Computed values

Within r2SCAN meta-GGA, ScNb2Pd (Pmma) is found to have a calculated VBM–CBM gap of 0.0 eV.

Within r2SCANh, MgBeS₂ (Pna2₁) is found to have a calculated VBM–CBM gap of 5.2 eV.

Within r2SCAN meta-GGA, MgGa₂TiO₆ (P-3m1) is found to have a calculated VBM–CBM gap of 1.1 eV.

Within HSE06 hybrid DFT, ordered Sr₀.₂Ca₀.₈O (I4/m) is found to have a calculated VBM–CBM gap of 5.2 eV.

Sr₃SnO₄ (Pa-3) was studied in r2SCAN meta-GGA, where its calculated VBM–CBM gap equals 2.1 eV.

AlBO₃ (P-3m1) was studied in HSE06 hybrid DFT, where its calculated VBM–CBM gap equals 7.1 eV.

olivine-type MgAl₂S₄ was studied in r2SCANh, where its calculated VBM–CBM gap equals 4.2 eV. In the lab, it shows a band gap of 4.33 eV (single crystal, 13 K, optical absorption).

Within HSE06 hybrid DFT, Mg₂SbSe₃Br (P-3m1) is found to have a calculated VBM–CBM gap of 1.5 eV.

Within HSE06+D3, Bi₂IrSe₅ (P2₁/m) is found to have a calculated VBM–CBM gap of 1.1 eV.

Mg₅Fe₂O₈ (P-3m1) was studied in HSE06 hybrid DFT, where its calculated VBM–CBM gap equals 2.9 eV.

Ca2AlAsO6 (P21/c) was studied in HSEsol, where its calculated VBM–CBM gap equals 5.0 eV.

Within r2SCAN meta-GGA, CaC₂ (P4₂/mnm) is found to have a calculated VBM–CBM gap of 2.2 eV.

Within r2SCANh, Li5GaS4 (P21/m) is found to have a calculated VBM–CBM gap of 4.0 eV.

RbSiB₃ (R-3m) was studied in r2SCAN meta-GGA, where its calculated VBM–CBM gap equals 2.3 eV.

Ni₃Cu₃Te (P6₃/mmc) was studied in r2SCAN meta-GGA, where its calculated VBM–CBM gap equals 0.0 eV.

Within r2SCAN meta-GGA, Co₂GaB (C2/m) is found to have a calculated VBM–CBM gap of 0.0 eV.

BiAlO₄ (I4₁md) was studied in G0W0 with spin-orbit coupling, where its calculated VBM–CBM gap equals 1.7 eV.

B2O2S (Cm) was studied in HSE06 hybrid DFT, where its calculated VBM–CBM gap equals 5.1 eV.

Within HSE06 hybrid DFT, dolomite-type SrMg(CO₃)₂ is found to have a calculated VBM–CBM gap of 7.1 eV.

Ca₃CuFe₂O₇ (Pmc2₁) was studied in r2SCAN+U, where its calculated VBM–CBM gap equals 0.2 eV.

Within HSE06 hybrid DFT, K₃OsNb₂O₆(BO₃)₂ (Ima2) is found to have a calculated VBM–CBM gap of 2.0 eV.

Zr₆SnSi₂ (I4/mcm) was studied in r2SCAN meta-GGA, where its calculated VBM–CBM gap equals 0.0 eV.

Within r2SCAN+rVV10, NiPt₂CuGe₄ (P2/m) is found to have a calculated VBM–CBM gap of 0.0 eV.

LiF was studied in HSE06 hybrid DFT, where its calculated VBM–CBM gap equals 11.8 eV. Measurements on it find a band gap of 13.7 eV (single crystal, optical absorption).